Calculated properties

Pt4Ni2CuAgAl8 (Imm2) (+3% biaxial strain in the (001) plane, other dimensions held) was studied in DFT-PBE, where its density of states within about 0.4 eV of the Fermi level equals 0.305 states/eV per atom and its mean in-plane stress, positive in tension equals 8.286 GPa.
Pb₄CGe₃ (#38) was studied in DFT-PBEsol, where its energy of formation equals 0.7 eV/atom.
As measured, unstrained MoN (P63mc) has a volume of 10.01 Å³/atom (diffraction). Within DFT-PBEsol, δ1-MoN (-2% uniaxial strain along [1-100]) is found to have a volume of 10 Å³/atom.
Within DFT-PBEsol, the barium lead tin oxide BaPbSn₂O₆ (#123) is found to have a lattice constant a of 4.107 Å, a lattice constant c of 8.204 Å, a density of 8.136 g/cm³, a mean distance to the nearest neighbour of 2.216 Å, a shortest distance from Sn to its first shell of neighbours of 2.029 Å and a longest distance from Sn to its first shell of neighbours of 2.073 Å.
the potassium scandium titanium oxide KScTi₂O₆ (#25) was studied in DFT-PBEsol (remark: doubtful), where its mean electron mass equals 1.35 m_e.
Sc₂HfSiO₇ (#8) was studied in SevenNet-l3i5 (machine-learned potential), where its bulk modulus equals 123 GPa.
ordered W₀.₅Mo₀.₅Te₂ (#59) was studied in rVV10, where its bulk modulus equals 40 GPa.
In experiments on SrMg2 (P63/mmc), the formation enthalpy is -21.3 kJ/mol (MgZn2 type (C14), 298 K). Within DFT-r2SCAN, C14 SrMg₂ (#194) (remark: doubtful: it includes the strain energy of another functional's geometry) is found to have an energy of formation of -0.1 eV/atom.
Al4PAs3 (P-4m2) was studied in DFT-r2SCAN, where its hole mass (harmonic mean over directions) equals 0.289 m_e, its shear modulus (Hill average) equals 46.35 GPa, its Young's modulus (Hill average) equals 116.5 GPa, its elastic constant C11 equals 150.7 GPa and its elastic constant C12 equals 30.35 GPa.
the thallium manganese oxide Tl₂Mn₂O₃ (#96) was studied in DFT-r2SCAN, where its largest spin moment on one atom equals 4.370 μB.
intermetallic SmLa (#123) was studied in DFT-PBEsol, where its energy of formation equals 0.0 eV/atom.
A sheet of CdI2 (+1% biaxial strain in its plane) was studied in SevenNet-0 (machine-learned potential), where its energy relative to the unstrained cell equals 0.961 meV/atom and its mean in-plane stress, positive in tension equals 0.278 N/m.